DFT results

According to r2SCAN, ScAl3C3 [P63/mmc] has an average volume per atom of 11.6 Å^3/atom. When ScAl3C3 (P63/mmc) is measured, the volume is 11.68 Å³/atom (diffraction).
According to r2SCAN, FeO₂ [P4₂/mnm, No. 136] has an average volume per atom of 8.7 Å^3/atom. Measurements on FeO2 (P1) find a volume of 14.21 Å³/atom (diffraction).